Formula	Space group	System	Method	Remark	Result	experimental value
Mn$_{2}$FeNi$_{9}$	Cmmm	-	PBEsol	-	cell volume per atom 11 Å3/atom	-
BiPO$_{4}$	Cmmm	-	HSEsol	-	calculated electronic band gap 0.0 eV	BiPO4 (phase not stated): optical gap 4.2 eV (Tauc-type extrapolation, hydrothermal powder, UV-Vis diffuse reflectance)
Al$_{13}$Os$_{4}$	C2/m	-0.75% [100] uniaxial strain	PBE	-	density of states N(E) averaged over approximately E$_{F}$ ± 0.4 eV 0.256 states/eV per atom; ΔE vs. the undeformed cell 0.602 meV atom⁻¹; longitudinal stress in uniaxial tension (+) or compression (−) -1.666 GPa	-
SnSe2	P63/mmc	-	r2SCAN+rVV10	-	cell volume per atom 25 Å3/atom	SnSe2 (P-3m1): volume 25.73 Å³/atom (diffraction)
Ge2Sb2O5	P-3m1	-	LDA	-	electronic density of states at the Fermi level N(E$_{F}$) 0.115 states/eV per atom	-
Mg$_{2}$Zn$_{3}$O$_{5}$	I-4m2	-0.75% [001] uniaxial strain	PBEsol	doubtful: the differences between the cells may be largely numerical noise or rounding	harmonic mean of the directional hole effective masses 0.913 m_e	-
Ti$_{4}$SiPd	P-6m2	-	PBEsol	-	density of states N(E) averaged over approximately E$_{F}$ ± 0.2 eV 0.924 states/eV per atom	-
Ag	Fm-3m	-	SCAN	-	density of states N(E) averaged over approximately E$_{F}$ ± 0.2 eV 0.254 states/eV per atom; Fermi velocity averaged over the Fermi surface 14.78 10⁵ m/s; polycrystalline shear modulus in the Voigt-Reuss-Hill approximation 31.92 GPa; Hill-averaged Young's modulus 87.42 GPa; single-crystal elastic constant C11 138.2 GPa; single-crystal elastic constant C12 98.53 GPa	shear modulus 27 GPa (approximate), Young's modulus 81 GPa (fcc, 293 K), C11 120 GPa (fcc, single crystal, 298 K), C12 90 GPa (fcc, single crystal)
TiAlCu$_{2}$	P4mm	constrained to the TiCoCu$_{2}$ lattice	PBEsol	-	density of states N(E) averaged over approximately E$_{F}$ ± 0.2 eV 0.534 states/eV per atom; Fermi velocity averaged over the Fermi surface 3.510 10⁵ m/s; orientationally averaged unscreened plasma frequency 4.143 eV; intraband plasma frequency ω$_{p}$ (E ∥ ab) 4.285 eV; intraband plasma energy for polarisation parallel to the c axis 3.843 eV; orientationally averaged ρλ figure of merit 11.63 10⁻¹⁶ Ω m²	-
Sr4As2O	I4/mmm	-	HSE06	-	calculated electronic band gap 1.8 eV	-
Ge$_{2}$V$_{2}$Te$_{5}$	P-3m1	constrained to the Ge$_{2}$Sb$_{2}$Te$_{5}$ lattice	rev-vdW-DF2	-	degree of spin polarisation around E$_{F}$ 93.89 %; max. atomic spin moment m$_{s}$ 2.128 Bohr magnetons	-
I-AuBr	I41/amd	+3% biaxial strain in the (001) plane, other dimensions held	optB88-vdW	-	harmonic mean of the directional hole effective masses 0.591 m_e; ΔE vs. the undeformed cell 5.270 meV atom⁻¹; mean biaxial stress (tension positive) 0.888 GPa	-